{"formula": "the 180° domain wall on (100) in tetragonal Pb0.667Sr0.333TiO3", "case": "one random arrangement of 180 sites", "xc": "r2SCAN+rVV10", "lattice constant a (of a single domain) [Å]": 3.897, "lattice constant c (of a single domain) [Å]": 4.032}
{"formula": "cubic Cu2LiSi", "sg": "No. 225", "xc": "PBEsol", "lattice constant a [Å]": 5.6798, "experimental value": "a = 5.776 Å (diffraction)"}
{"formula": "rock salt GaN with Mg on 8.33% of the cation sites and Si on 8.33% of the cation sites", "case": "stress-free, one quasi-random Ga40Mg4Si4N48 cell", "xc": "PBEsol", "remark": "not checked against measurements", "lattice constant a [Å]": 4.205}
{"formula": "cerium-doped Hf0.5Zr0.5O2 in the polar Pca2_1 phase, Ce on 6.25% of cation sites", "case": "(001) film, +2% epitaxial strain, one Hf15Zr15Ce2O64 SQS supercell", "xc": "PBEsol", "remark": "not checked against measurements", "lattice constant a [Å]": 5.366, "lattice constant b [Å]": 5.162, "lattice constant c [Å]": 5.022}
{"formula": "fluorite-type AuIn2", "xc": "r²SCAN", "lattice constant a [Å]": 6.5709, "experimental value": "a = 6.51 Å (CaF2 type)"}
{"formula": "alpha-ditantalum carbide", "sg": "No. 164", "xc": "PBEsol", "lattice constant a [Å]": 3.095, "lattice constant c [Å]": 4.921, "experimental value": "a = 3.103, c = 4.938 Å (experimental value quoted from Bowman)"}
{"formula": "zb-AlN:Zr with Zr on 12.5% of cation sites and compensating cation vacancies on 4.17%", "case": "fully relaxed Al40Zr6N48 supercell, one special quasi-random structure", "xc": "r2SCAN+rVV10", "remark": "not checked against measurements", "lattice constant a [Å]": 4.434}
{"formula": "LaMg4Cu", "sg": "P-62m", "xc": "r²SCAN", "lattice constant a [Å]": 10.300, "lattice constant c [Å]": 4.556}
{"formula": "Cd-doped layered hexagonal ZnO (41.7% of cation sites, layers held flat)", "case": "fully relaxed Zn28Cd20O48 supercell, one special quasi-random structure", "xc": "PBEsol", "remark": "not checked against measurements", "lattice constant a [Å]": 3.583, "lattice constant c [Å]": 4.629}
{"formula": "Ba-substituted polar orthorhombic HfO2 with Ba on 3.12% of cation sites and 1.56% of the O sites vacant to compensate it", "case": "(001) film, +2% epitaxial strain, one Hf31BaO63 SQS supercell", "xc": "PBEsol", "remark": "not checked against measurements", "lattice constant a [Å]": 5.354, "lattice constant b [Å]": 5.121, "lattice constant c [Å]": 5.011}
{"formula": "layered hexagonal (held flat) Al0.67Sc0.33N with Hf on 6.25% of the cation sites and compensating vacancies on 2.08% of the cation sites", "case": "stress-free, one quasi-random Al28Sc16Hf3N48 cell", "xc": "PBEsol", "remark": "not checked against measurements", "lattice constant a [Å]": 3.465, "lattice constant c [Å]": 4.301}
{"formula": "hexagonal barium silicide (BaSi2)", "sg": "No. 191", "xc": "r²SCAN", "remark": "the lattice has imaginary phonons at 295 K in one or more functionals", "lattice constant a [Å]": 4.129, "lattice constant c [Å]": 5.115, "experimental value": "a = 4.39, c = 4.83 Å (diffraction)"}
{"formula": "layered hexagonal polymorph of Al0.75Sc0.25N (kept unbuckled) containing 4.17% magnesium in its cation sublattice and 4.17% oxygen in its anion sublattice", "case": "fully relaxed Al34Sc12Mg2N46O2 supercell, one special quasi-random structure", "xc": "r2SCAN+rVV10", "remark": "not checked against measurements", "lattice constant a [Å]": 3.398, "lattice constant c [Å]": 4.267}
{"formula": "wurtzite-structure GaN with 33.3% of its cation sites occupied by Y", "case": "(0001) film, -3% epitaxial strain, one Ga32Y16N48 SQS supercell", "xc": "PBEsol", "remark": "not checked against measurements", "lattice constant a [Å]": 3.295, "lattice constant c [Å]": 5.467}
{"formula": "polar orthorhombic (Pca21) HfO2 with Mg on 3.12% of the cation sites and compensating vacancies on 1.56% of the O sites", "case": "(111) film at -3% biaxial strain, one quasi-random Hf31MgO63 cell", "xc": "LDA", "remark": "not checked against measurements", "lattice constant a [Å]": 5.109, "lattice constant b [Å]": 4.933, "lattice constant c [Å]": 4.962}
{"formula": "Mg and Zr co-doped wurtzite AlN (12.5% and 12.5% of cation sites, respectively)", "case": "fully relaxed Al36Mg6Zr6N48 supercell, one special quasi-random structure", "xc": "PBEsol", "remark": "not checked against measurements", "lattice constant a [Å]": 3.223, "lattice constant c [Å]": 4.999}